Calculated properties

At the MACE-MPA-0 (machine-learned potential) level, In4Ga2AlAs7 (space group No. 5) (+1.6% biaxial strain in the (001) plane) shows an atomic volume of 27 Å³ per atom. At the hybrid DFT (HSE06) level, RuMn (space group No. 123) (remark: doubtful: it relaxed to a cell whose proportions differ from the given one's by over 8%) shows an atomic volume of 15 Å³ per atom. According to WC, SrLaZn2Si2 (space group No. 164) has an atomic volume of 22 Å³ per atom. At the rVV10 level, Bi2Te3-type In2Te3 (space group No. 166) (at 2 GPa) shows an atomic volume of 31 Å³ per atom. In the lab, In2Te3 (F-43m) at ambient pressure shows a volume of 35.18 Å³/atom (diffraction). According to DFT (PBEsol), Zn3Se2Te (space group P31m) has an atomic volume of 24 Å³ per atom. According to MACE-MPA-0 (machine-learned potential), La3NiO (space group No. 221) has an atomic volume of 24 Å³ per atom. At the DFT (PBEsol) level, Hf3VO8 (space group No. 115) shows an atomic volume of 10 Å³ per atom. At the PET-OMat-S (machine-learned potential) level, ordered Mg0.2Zn0.8S0.6Se0.4 (space group No. 44) shows an atomic volume of 22 Å³ per atom.